WVO4 in Cmmm, #65, spins antiparallel between neighbouring (010) planes | GGA-PBE | mean atomic volume 11 Å^3/atom
hexagonal Y2O3 in P-3m1, #164, +0.5% (0001) biaxial strain | revPBE | mean atomic volume 14 Å^3/atom; vs experimental value: unstrained Y2O3 (Ia-3): volume = 14.87 Å³/atom (diffraction)
MnFePt in Fmm2, -4.5% uniaxial strain along [001] | PET-OMat-S (machine-learned potential) | mean atomic volume 14 Å^3/atom
Ho3Co3Hg in Cmcm, #63 | GGA-PBE | mean atomic volume 20 Å^3/atom
pyrite-type MgTe2, -0.75% (111) biaxial strain | PET-OMat-S+D3(BJ) (machine-learned potential) | mean atomic volume 28 Å^3/atom; vs experimental value: unstrained MgTe2 (Pa-3): volume = 28.89 Å³/atom (diffraction)
WMo in Cmmm | PET-OMAD-S (machine-learned potential) | mean atomic volume 16 Å^3/atom
TaMoS2Te2 in P3m1, at 1 GPa | rev-vdW-DF2 | mean atomic volume 22 Å^3/atom
NbWS3Se in C2/m, #12, -0.75% (100) biaxial strain | GFN1-xTB (tight binding) (remark: doubtful: the cells may differ in a second way, such as a distortion that only some of them made, so their differences needn't come from the stated change) | mean atomic volume 17 Å^3/atom
Mg6ZnO7 in R-3m, +2% uniaxial strain along [11-20] | r²SCAN | mean atomic volume 9 Å^3/atom
Y3TlZnP4 in P-43m, #215, -0.8% (001) biaxial strain | GGA-PBE | mean atomic volume 30 Å^3/atom
Ir5Co3Al8 in Pmmm | GGA-PBEsol | mean atomic volume 13 Å^3/atom
Zr4C3N in Pm-3m, #221 | GGA-PBE | mean atomic volume 13 Å^3/atom
LaCuTi2O6 in P4/mmm, #123 | r²SCAN+D3(BJ) | mean atomic volume 11 Å^3/atom
ordered WS0.5Se1.5 in P-3m1, #164, P-3m1 ordered phase, 20% dissimilar pairs | rev-vdW-DF2 | mean atomic volume 20 Å^3/atom
YLuRu6C4 in P6/mmm, #191, +2.25% (0001) biaxial strain | GGA-PBE | mean atomic volume 13 Å^3/atom
YInGa2O6 in R3, #146, +3% (10-10) biaxial strain | SevenNet-0 (machine-learned potential) | mean atomic volume 12 Å^3/atom